At the PBEsol level, Pt2PdNi3 in P3m1 shows an elastic constant C13 of 151.8 GPa, an elastic constant C33 of 379.2 GPa, an elastic constant C44 of 79.72 GPa, a largest spin moment on one atom of 0.840 μB, a Poisson's ratio (Hill average) of 0.324 and a longitudinal speed of sound in a polycrystal of 5.026 km/s.
When WO2 (P21/c) is measured, the volume is 11.09 Å³/atom (diffraction). According to PBEsol, WO2 in I4_1/a, #88 has a volume of 11 Å³/atom.